First-principles data

SnZnNa₂Se₄ (I-42m), pressure: 2 GPa by DD-RSH-CAM => calculated band-gap energy 2.7 eV
ZrNbC (P-3m1), at 2.5 GPa by HSE06 hybrid DFT => calculated band-gap energy 0.0 eV
BaGe2 (P6/mmm) by r2SCAN meta-GGA => average volume per atom 28 Å^3/atom [observed: BaGe2 (I41/amd): volume 27.93 Å³/atom (diffraction)]
RhGe₂ (Fm-3m) by PET-MAD-S 1.6 (machine-learned potential) => ΔH_f -0.3 eV per atom